calcium copper oxide CaCu₃O₄ [Pm3̄n, #223]
functional: r2SCAN+DMFT at 600 K, paramagnetic
largest instantaneous local magnetic moment along one axis from DMFT: 0.92 μB
largest long-lived local moment along one axis in paramagnetic DMFT: 0.79 μB

RbBaAs [F-43m]
functional: r2SCAN
bulk modulus: 22 GPa

ScCa₃PS₃ [P4/mmm, #123], (111) facet
functional: r2SCAN
surface energy σ: 0.7 J/m2

FeCuTeO₅F [Pna2₁, #33]
functional: r2SCAN+U
shear modulus: 60 GPa
E-modulus: 162 GPa

Pr₂Cd₆O₁₀ [Cmc2₁, #36]
functional: r2SCAN
average volume per atom: 14 Å3/atom

Ni₃P₂O₈ [P2₁/c, #14]
functional: r2SCAN+U
average volume per atom: 12 Å3/atom
experiment: volume 10.65 Å³/atom (diffraction)

zinc gallium molybdenum oxide Zn₂Ga₃MoO₈ [P222₁, #17]
functional: r2SCAN
average volume per atom: 11 Å3/atom

actinium silver cadmium antimonide AcAgCdSb₂ [P3m1, #156], (112̄0) facet
functional: r2SCAN+rVV10
surface energy σ: 0.7 J/m2

platinum gallium telluride PtGaTe₃ [R3̄, #148], spin-unpolarized
functional: r2SCAN+rVV10
average volume per atom: 27 Å3/atom

gallium molybdenum selenide Ga₂MoSe₆ [P1, #1]
functional: r2SCAN+rVV10
average volume per atom: 25 Å3/atom

indium carbide In₂C [P3̄, #147]
functional: r2SCAN
average volume per atom: 21 Å3/atom

niobium nickel phosphide NbNi₃P₃ [Pnma, #62]
functional: r2SCAN+rVV10
average volume per atom: 13 Å3/atom